Calculated properties

Formula	Symmetry	System	Functional	Remark	Result	measured
pyrite-type magnesium ditelluride	-	(111)-plane biaxial strain: +3%	DFT-PBEsol	-	mean atomic volume 30 Å³/atom	unstrained MgTe2 (Pa-3): volume 28.89 Å³/atom (diffraction)
hexagonal ordered BaHfSe<sub>1.5</sub>Te<sub>1.5</sub>	P-6m2	-	DFT-PBE	doubtful	mean atomic volume 32 Å³/atom	-
orthorhombic LaMnO<sub>3</sub> (lanthanum manganite)	Pnma	(001)-plane biaxial strain: +1.6%	DFT-PBEsol	-	mean atomic volume 12 Å³/atom	unstrained LaMnO3 (Pnma): volume 12.24 Å³/atom (298 K, diffraction)
WC-type tantalum arsenide	-	(0001)-plane biaxial strain: +1.5%	rSCAN	-	mean atomic volume 18 Å³/atom	-
monoclinic ordered Hf<sub>0.5</sub>Zr<sub>0.5</sub>TaO<sub>4</sub>	Pm	-	PET-MAD-S 1.6 (machine-learned potential)	-	mean atomic volume 11 Å³/atom	-
tetragonal AlNbO<sub>4</sub> (aluminum niobate)	P-4m2	-	DFT-PBE	-	ρ<sub>calc</sub> 5.063 g/cc; nearest-neighbor distance averaged over all atoms 1.906 Å; a 3.399 Å; lattice parameter c 5.222 Å; average Al-site bond length (4 nearest neighbors) 1.911 Å	-
monoclinic ordered Ge<sub>1.5</sub>Si<sub>1.5</sub>N<sub>4</sub>	Cc	(001)-plane biaxial strain: +0.75%	DFT-PBE	-	mean atomic volume 12 Å³/atom	-
monoclinic BaN<sub>2</sub> (barium pernitride)	C2/c	uniaxially strained by -1.2% along [100]	DFT (r2SCAN)	-	mean atomic volume 18 Å³/atom	unstrained BaN2 (C2/c): volume 18.37 Å³/atom (295 K, diffraction)
galena (lead sulfide)	Fm-3m	at 2 GPa	MACE-MPA-0 (machine-learned potential)	-	mean atomic volume 26 Å³/atom	PbS (Fm-3m) at ambient pressure: volume 25.98 Å³/atom (200 K, diffraction)
monoclinic Sn<sub>6</sub>C<sub>5</sub>	C2/m	+6.75% shear, axes [010] and [001]	PBE+D3	-	theoretical energy band gap 0.0 eV	-
monoclinic Cd<sub>2</sub>Ti<sub>2</sub>P<sub>3</sub>Cl<sub>3</sub>	C2/m	-	PBE+D3(BJ)	-	conduction-band effective mass 0.97 mₑ	-
V3CrO8	Cmmm	+1.5% biaxial strain in the (001) plane	optB86b-vdW	doubtful: it includes the strain energy of another functional's geometry	strain energy 1.919 meV/atom	-